Within SCAN, triclinic Si5C3 (space group P1) is found to have an average DOS within approximately ±0.4 eV of the Fermi level of 0.099 states/eV per atom.

Within HSE06 hybrid DFT, a two-dimensional structure of MoTe2 is found to have a CBM depth below vacuum of 3.5 eV.

A two-dimensional structure of orthorhombic BN (space group Fmm2) (4 layers) was studied in DFT-LDA (remark: doubtful: this method may have relaxed the cell to another structure than the given one), where its conduction-band effective mass equals 0.45 m₀.

Within HSE06@PBE, monoclinic GeSi2N4 (space group P2_1/m) is found to have a calculated E_gap of 5.0 eV.

Within DFT (PBE), a two-dimensional structure of monoclinic HfZrSe6 (space group Pm) (1 layer) (remark: doubtful) is found to have a VBM depth below vacuum of 5.3 eV.

The Zr_Nb defect (site 2 of 2) in trigonal NbMoN2 (space group P3m1) (1 in 8) was studied in r2SCAN meta-GGA, where its average DOS within approximately ±0.4 eV of the Fermi level equals 0.293 states/eV per atom.

H2CoO2 (space group P-3m1) was studied in r2SCAN meta-GGA, where its average DOS within approximately ±0.2 eV of the Fermi level equals 0.995 states/eV per atom, its degree of spin polarisation around EF equals -100 % and its largest local magnetic moment (spin contribution) equals 2.659 Bohr magnetons.

trigonal Al5GaP6 (space group P31m) was studied in MACE-MPA-0 (machine-learned potential), where its energy relative to the composition-weighted average of GaP and AlP in their P63mc forms equals 2.229 meV per atom.

The neutral V_Ge defect (site 1 of 5) in monoclinic SiGe5N8 (space group Pm) (28-atom cell) was studied in r2SCAN meta-GGA (remark: doubtful), where its largest local magnetic moment (spin contribution) equals 0.658 Bohr magnetons.

Within PBEsol+D3(BJ), the Sb_Si defect (6-fold site) in rhombohedral SnGe3Si2N8 (space group R3m) (1 in 4) is found to have a calculated largest energy gap near the Fermi level of 1.861 eV and a calculated energy of the lowest unoccupied state relative to the highest occupied state of 0.000 eV.

Measurements on CdCl2 (R-3m) find a volume of 24.94 Å³/atom (diffraction). CdCl2 (space group R-3m) was studied in r²SCAN+D4, where its average volume per atom equals 25 Å3/atom.

Within optB86b-vdW, a two-dimensional structure of hexagonal TaSe2 (space group P6_3/mmc) (1 layer) is found to have an average DOS within approximately ±0.2 eV of the Fermi level of 0.816 states/eV per atom.